With r2SCAN, we obtain for the (101) surface of BaGd2PdO5 (space group P4/mbm) (4.4 Å film) a VBM depth below vacuum of 3.99 eV.

Calculations on an atomically thin sheet of ordered W0.2Mo0.8S2 (space group Cm) (2 layers) with r2SCAN+D3(BJ) (remark: doubtful) yield a VBM depth below vacuum of 5.63 eV.

Calculations on the ordered InP0.75As0.25 (11-20) surface (space group P3m1) (8.4 Å film) with PBEsol+D3(BJ) yield a VBM depth below vacuum of 5.27 eV.

With MS-B86bl, we obtain for the (010) face of cerium iridium antimonide (CeIrSb) (space group Pnma) (6.8 Å film) a VBM depth below vacuum of 3.40 eV.

With optPBE-vdW, we obtain for Se_O (site 1 of 3) in a sheet of AsO2 (1 in 16) (remark: doubtful) a VBM depth below vacuum of 7.62 eV.

Calculations on the (010) face of magnesium vanadium oxide (MgVO3) (space group Cmcm) (10.1 Å film) with LDA yield a VBM depth below vacuum of 4.51 eV.

With r2SCAN, we obtain for the TeO2 (010) surface (space group Fdd2) (10.6 Å film) a VBM depth below vacuum of 6.11 eV.

With HSE06@PBE, we obtain for an atomically thin sheet of ordered GeS0.5Se0.5 (space group Pmc21) (2 layers) (remark: doubtful) a VBM depth below vacuum of 4.99 eV. When GeS0.5Se0.5 (alloy, Pnma) is measured, the ionisation energy is 5.6 eV (XPS).

Calculations on the (001) face of strontium lanthanum tin oxide (SrLa2SnO6) (space group P21/c) (9.0 Å film) with r2SCAN yield a VBM depth below vacuum of 5.21 eV.

With PBEsol+D3(BJ), we obtain for the (111) surface of C (space group Fd-3m) (6.2 Å film, hydrogen-capped) a VBM depth below vacuum of 3.70 eV.

With r2SCAN+D3(BJ)-ATM, we obtain for the Al2GaAsSb2 (100) surface (space group I-4m2) (6.4 Å film) a VBM depth below vacuum of 4.99 eV.

With r2SCAN, we obtain for a (11-20)-oriented slab of TlLi2AsI6 (about 11 Å thick (on the ordered crystal's own axes)) a VBM depth below vacuum of 6.26 eV.

With HSE06, we obtain for the ordered CdS0.2Se0.8 (100) surface (space group I-4) (14.3 Å film) a VBM depth below vacuum of 6.17 eV.

Calculations on the (010) face of barium silver bismuth selenide (BaAgBiSe3) (space group P21/m) (4.3 Å film) with WC yield a VBM depth below vacuum of 4.68 eV.

With LDA, we obtain for an atomically thin sheet of Zn2PbSrO2S2 (space group P3m1) (1 layer) (remark: doubtful) a VBM depth below vacuum of 7.11 eV.

Calculations on the SrGeSe3 (001) surface (space group C2/m) (4.7 Å film) with r2SCAN yield a VBM depth below vacuum of 5.72 eV.

Calculations on the (001) face of yttrium nickel oxide (YNiO3) (space group Pnma) (5.1 Å film) with r2SCAN+rVV10 yield a VBM depth below vacuum of 6.08 eV.

With HSE06, we obtain for Tl_Pb in a sheet of ZnPbSeTe (1 in 9) (remark: doubtful) a VBM depth below vacuum of 5.97 eV.

With BEEF-vdW, we obtain for a (001)-oriented slab of NaSbS2 (about 11 Å thick, with Ag for the outermost Na) a VBM depth below vacuum of 5.35 eV.

Calculations on the (100) surface of Fr5Br4I (space group Immm) (5.2 Å film) with HSE06 yield a VBM depth below vacuum of 5.83 eV.

With r2SCAN, we obtain for a (100) film of K2NaNbSe4 (about 12 Å thick (on the ordered crystal's own axes), with S for the outermost Se) a VBM depth below vacuum of 5.82 eV.

Calculations on an atomically thin sheet of PdSeO3 with BLYP yield a VBM depth below vacuum of 4.64 eV.

Calculations on the (100) face of magnesium mercury zinc selenide (Mg2HgZn2Se5) (space group I-4m2) (8.3 Å film) with HSE06 yield a VBM depth below vacuum of 6.07 eV.

With LAK, we obtain for the (010) surface of Pb4SnSe4Te (space group Cm) (8.7 Å film) a VBM depth below vacuum of 4.56 eV.